Calculated properties

| Compound | Space group | Case | Method | Remark | Result | experiment |
|---|---|---|---|---|---|---|
| Bi₂Sb₂Te₃ | R3̄m, No. 166 | (112̄0) slab, slab thickness = 4.4 Å | PBEsol | - | WF 4.03 eV | - |
| Zn₂Zr₄S | C2/m, No. 12 | (100) slab, slab thickness = 4.4 Å | r2SCAN | - | surface energy γ 1.84 J m⁻² | - |
| Ni₂HfB₂ | I4/mmm, No. 139 | - | PBEsol | - | formation enthalpy -0.71 eV atom⁻¹ | - |
| AuNa₂RbO₂ | Pnnm, No. 58 | point defect Ca_{Na}, 1 out of 16 | HSE06 | doubtful | total spin moment m_s of the cell 1 μ_B | - |
| GaZr₃C₂ | P6₃/mmc, No. 194 | neutral point defect Zrᵢ, 36-atom supercell, referenced to the pure elements | r2SCAN | - | formation energy E_f 0.74 eV | - |
| HgLi₂SiSe₄ | I4̄2m, No. 121 | - | HSE06 | - | m_e* 0.19 mₑ | - |
| AuAgCs₂Te₂ | P6̄m2, No. 187 | point defect Ba_{Cs}, 1 out of 8 | LAK | - | calculated energy separation between the highest filled and lowest empty states 0.000 eV | - |
| W₅CrB₈ | C2, No. 5 | - | PBEsol | - | density of states within about 0.4 eV of the Fermi energy 0.421 states/eV per atom; spin polarization near the Fermi level 1.37 %; highest spin magnetic moment among all atomic sites 0.308 μ_B; enthalpy of mixing ΔH_mix from the Immm end members Cr₃B₄ and W₃B₄ 0.658 meV per atom | - |
| Ga₈RuCo₅Fe₂ | I4/mmm, No. 139 | - | PBEsol+DMFT | - | calculated band gap E_g 0.00 eV | - |
| PbO₂ | Pnma, No. 62 | - | WC | - | formation enthalpy -0.79 eV atom⁻¹ | PbO2 (rutile, P42/mnm): formation enthalpy -277 kJ/mol (298 K) |
| InAg₂ | Pnma, No. 62 | (010) slab, slab thickness = 6.3 Å | MS1 | doubtful: it includes the strain energy of another functional's geometry | surface energy γ 0.82 J m⁻² | - |
| TiFe4In | F-43m | Sc substituting for Ti, 1 in 4 | BEEF-vdW | doubtful: it includes the strain energy of another functional's geometry | substitution energy E_sub 0.01 eV | - |
| Ca4Mg3 | R-3 | (11-20) surface, 14.9 Å film | PBEsol | - | density of states within about 0.2 eV of the Fermi energy 1.016 states/eV per atom | - |
| RbHS | P21/m | (010) surface, 5.0 Å film | HSE12s | doubtful: it includes the strain energy of another functional's geometry | surface energy γ 0.18 J m⁻² | - |
| PbWO₄ | P2₁3, No. 198 | vanadium substituting for tungsten, 1 out of 4 | HSE06 | - | calculated max. energy gap near E_F 4.426 eV; calculated energy separation between the highest filled and lowest empty states 0.000 eV; total spin moment m_s of the cell 1 μ_B; highest spin magnetic moment among all atomic sites 0.424 μ_B | undoped PbWO4 (I41/a): optical gap 3.8 eV (Urbach fit of room-temperature absorption edge) |
| Ba₄SSe₃ | R3̄m, No. 166 | (112̄0) slab, slab thickness = 11.5 Å | SOGGA | - | calculated band gap E_g 1.50 eV | - |